First-principles data

Within vdW-DF2, the point defect Sn_Sb (site 2 of 2) in Bi2GeSb2Te7 (P3m1) (substitution level 1/6) is found to have a calculated widest gap near the Fermi level of 0.310 eV and a calculated gap between filled and empty levels of 0.000 eV.

The neutral point defect V_Si in O2Si (I-4) (supercell of 36 atoms) was studied in PBE, where its calculated widest gap near the Fermi level equals 3.725 eV and its calculated gap between filled and empty levels equals 3.725 eV. In the lab, undoped O2Si (phase not stated) shows a band gap of 9.0 eV (indirect).

F4MnZn (Cmmm) was studied in PBE+U, where its calculated widest gap near the Fermi level equals 2.755 eV and its calculated gap between filled and empty levels equals 2.755 eV.

Within r²SCAN+D3(BJ), the neutral point defect V_In (site 1 of 2) in ordered In0.5Ga0.25Al0.25P (I-4) (supercell of 32 atoms) is found to have a calculated widest gap near the Fermi level of 1.560 eV and a calculated gap between filled and empty levels of 0.000 eV. Measurements on undoped In0.5Ga0.25Al0.25P (alloy, F-43m) find a band gap of 2.25 eV (disordered alloy, at direct-indirect crossover composition).

The point defect Sb_Zn (site 2 of 2) in ordered Cd0.25Hg0.25Zn0.5S (P3m1) (substitution level 1/8) was studied in PBEsol, where its calculated widest gap near the Fermi level equals 0.464 eV and its calculated gap between filled and empty levels equals 0.000 eV.

The point defect P_S in a sheet of SSeW (substitution level 1/12) was studied in PBEsol, where its calculated widest gap near the Fermi level equals 1.596 eV and its calculated gap between filled and empty levels equals 0.000 eV.

Within HSE03, the neutral point defect V_Cl (6-fold site) in Suzuki-type Cl8Li6Mg (supercell of 30 atoms) is found to have a calculated widest gap near the Fermi level of 4.365 eV, a calculated gap between filled and empty levels of 0.780 eV, a net spin moment of the cell of 0.987 μB and a largest spin moment on one atom of 0.018 μB.

Within HSE06, C substituting for N (site 3 of 6) in GaSc2Al3N6 (Amm2) (8.33% C) (remark: doubtful: the moment doesn't fit the electron count, so bands are partly filled on this k-mesh) is found to have a calculated widest gap near the Fermi level of 1.846 eV, a calculated gap between filled and empty levels of 0.000 eV, a net spin moment of the cell of 0.751 μB and a largest spin moment on one atom of 0.227 μB.

Within HSE06, the point defect Bi_Mn in rutile-type F2Mn (substitution level 1/8) is found to have a calculated widest gap near the Fermi level of 2.532 eV, a calculated gap between filled and empty levels of 1.676 eV and a largest spin moment on one atom of 4.637 μB. As measured, undoped F2Mn (rutile, P42/mnm) has a band gap of 9.0 eV.

Li5O5Sb (C2/m) was studied in r²SCANh, where its calculated widest gap near the Fermi level equals 4.598 eV and its calculated gap between filled and empty levels equals 4.598 eV.

The point defect Zn_In (site 1 of 2) in InN3Sc2 (Amm2) (substitution level 1/4) was studied in HSE06, where its calculated widest gap near the Fermi level equals 2.025 eV and its calculated gap between filled and empty levels equals 0.000 eV.

The point defect Cl_O (site 3 of 4) in MgO3Zn2 (R3) (doped with 16.7% chlorine) was studied in PBEsol, where its calculated widest gap near the Fermi level equals 1.465 eV and its calculated gap between filled and empty levels equals 0.000 eV. Measurements on MgO3Zn2 (alloy, P63mc) find a band gap of 3.99 eV (film, optical transmission).

The point defect Bi_Sn in MoS4Sn (P-6m2) (-2% biaxial strain in the (0001) plane, 1/4 doping) was studied in PBE0, where its calculated widest gap near the Fermi level equals 0.470 eV and its calculated gap between filled and empty levels equals 0.000 eV.

ordered Hg0.2Zn0.8S (R3m) was studied in LDA, where its calculated widest gap near the Fermi level equals 0.757 eV and its calculated gap between filled and empty levels equals 0.757 eV.

Within HSE06, alpha-N4Si3 (P31c) is found to have a calculated widest gap near the Fermi level of 6.123 eV and a calculated gap between filled and empty levels of 6.123 eV. Experimentally, N4Si3 (P31c) has an optical gap of 5.6 eV (powder, diffuse reflectance edge).

Within TPSS, a neutral O interstitial in HfZrSi2O8 (I-4m2) (36-atom cell) is found to have a calculated widest gap near the Fermi level of 4.140 eV and a calculated gap between filled and empty levels of 4.140 eV.

Within r2SCAN, the point defect Sn_Ga (site 2 of 2) in ordered Sc0.4In0.2Ga0.4N (R3m) (substitution level 1/8) is found to have a calculated widest gap near the Fermi level of 2.041 eV and a calculated gap between filled and empty levels of 0.000 eV.

Within HSE06@PBE, the point defect N_O (3-fold site) in ferroelectric orthorhombic O2Zr (doped with 6.25% nitrogen) (remark: doubtful) is found to have a calculated widest gap near the Fermi level of 2.619 eV. Experimentally, undoped O2Zr (phase not stated) has a band gap of 5.8 eV (indirect).

Within TPSS, chalcopyrite AgGaS2 (I-42d) is found to have a calculated widest gap near the Fermi level of 1.073 eV and a calculated gap between filled and empty levels of 1.073 eV. Measurements on it find a band gap of 2.62 eV (298 K).

Te substituting for As (next to 2 Al and 2 Ga) in GaAl2As3 (Imm2) (1 in 15) was studied in SCAN, where its calculated widest gap near the Fermi level equals 1.712 eV and its calculated gap between filled and empty levels equals 0.000 eV.

Within BLYP, the neutral point defect V_S in Ga2S2Te (I4_1md) (supercell of 30 atoms) is found to have a calculated widest gap near the Fermi level of 1.347 eV and a calculated gap between filled and empty levels of 1.347 eV.

Within rSCAN, the neutral point defect H_i in cubic Li2S (supercell of 48 atoms) is found to have a calculated widest gap near the Fermi level of 1.741 eV and a calculated gap between filled and empty levels of 1.741 eV.

The neutral point defect Si_Ge (site 2 of 4) in ordered Si0.125Ge0.875 (Cmm2) (biaxially strained by -1% in the (110) plane, cell of 32 atoms) was studied in HSE06, where its calculated widest gap near the Fermi level equals 0.765 eV and its calculated gap between filled and empty levels equals 0.765 eV.

Within AM05, AgInTe2 (I-42d) is found to have a calculated widest gap near the Fermi level of 0.212 eV and a calculated gap between filled and empty levels of 0.212 eV. Experiment gives AgInTe2 (I-42d) a band gap of 0.96 eV (chalcopyrite).

The neutral point defect V_Al in AlInO3 (P6_3/mmc) (supercell of 30 atoms) was studied in PBE0, where its calculated widest gap near the Fermi level equals 2.574 eV, its calculated gap between filled and empty levels equals 1.391 eV, its net spin moment of the cell equals 3 μB and its largest spin moment on one atom equals 0.645 μB.

Within PBEsol, the neutral point defect In_i in AlIn2N3 (Cmc2_1) (supercell of 24 atoms) is found to have a calculated widest gap near the Fermi level of 0.434 eV and a calculated gap between filled and empty levels of 0.000 eV.

Within revTPSS, ordered ZnSe0.5Te0.5 (R3m) is found to have a calculated widest gap near the Fermi level of 0.789 eV and a calculated gap between filled and empty levels of 0.789 eV. Experiment gives ZnSe0.5Te0.5 (alloy, F-43m) a band gap of 2.12 eV.

α-quartz GeO2 (P3_121) was studied in LDA, where its calculated widest gap near the Fermi level equals 3.204 eV and its calculated gap between filled and empty levels equals 3.204 eV. Experimentally, it has a band gap of 6.6 eV (hexagonal, quartz type).

Within HSE06@PBE, a neutral Si-on-Ge antisite (site 6 of 6) in Ge3Si (P3m1) (32-atom cell) is found to have a calculated widest gap near the Fermi level of 0.874 eV and a calculated gap between filled and empty levels of 0.874 eV.

Within HSE06@PBE, ordered CdS0.5Se0.5 (P3m1) is found to have a calculated widest gap near the Fermi level of 1.561 eV and a calculated gap between filled and empty levels of 1.561 eV.

Within PBE0, CdPb3Se2Te2 (R-3m) is found to have a calculated widest gap near the Fermi level of 1.518 eV and a calculated gap between filled and empty levels of 1.518 eV.

Within PBE+D3(BJ), In2GaAlO6 (P-6m2) is found to have a calculated widest gap near the Fermi level of 1.563 eV and a calculated gap between filled and empty levels of 1.563 eV.